First-principles data

Q: What does LDA+U give for cuprite Cu2O (uniaxial strain ∥ [001]: +0.75%) (remark: without LO-TO splitting)?
A: The highest Γ-point phonon frequency is 687 cm⁻¹.
Measurements on unstrained Cu2O (cuprite, Pn-3m) find a highest zone-centre phonon of 605 cm⁻¹ (single crystal, infrared reflectance with Kramers-Kronig transformation).

Task: estimate the PBEsol result for MgPbSe2 (R-3m) (remark: without LO-TO splitting).
Answer: highest Γ-point phonon frequency 221 cm⁻¹

Task: estimate the r2SCAN+rVV10 result for FeVP2S6 (C2) (+2% biaxial (001) strain at constant perpendicular cell length) (remark: doubtful: it includes the strain energy of another functional's geometry).
Answer: E_strained − E_unstrained 12.68 meV atom⁻¹

Task: estimate the PBE result for ordered Sc0.6In0.4N (R-3m) ((0001) in-plane biaxial strain of +3%).
Answer: harmonic mean of the directional hole effective masses 0.606 m_0

Q: What does PBEsol give for LiBGeO4 (I-4) ((001) in-plane biaxial strain of +1.2%)?
A: The cell volume per atom is 10.1 Å³/atom.
In experiments on unstrained LiBGeO4 (I-4), the volume is 9.99 Å³/atom (diffraction).

Q: What does LDA give for Zr2AsO (R-3m) (at 7.5 GPa) (remark: doubtful: the average over energy may be far from the value at the Fermi level itself, and can even change the other way)?
A: The mean density of states in a window of roughly ±0.2 eV centred on EF is 0.502 states/eV per atom.

Task: estimate the MS2 result for SrRbBr2I (P4/mmm) (remark: doubtful: it includes the strain energy of another functional's geometry).
Answer: formation energy -2.02 eV per atom

Task: estimate the PBEsol result for PdSi (P2_13).
Answer: formation energy -0.46 eV per atom
Measurements on PdSi (Pnma) find a formation enthalpy of -57.8 kJ/mol.

Task: estimate the PBEsol result for ordered In0.5Al0.5P0.5Sb0.5 (R3m).
Answer: formation energy -0.19 eV per atom

Q: What does PBE+U give for MnRbBO3 (P2_13)?
A: The lattice constant a is 7.241 Å.

Task: estimate the PBEsol result for PtCrO2 (C2/m).
Answer: shortest O–neighbor distance in the first coordination shell 1.953 Å and distance from oxygen to the furthest atom in its first coordination sphere 2.002 Å

Task: estimate the PBEsol result for ordered Sn2.25Si0.75O4 (C222) (+3% biaxial (001) strain at constant perpendicular cell length) (remark: doubtful).
Answer: harmonic mean of the directional hole effective masses 2.228 m_0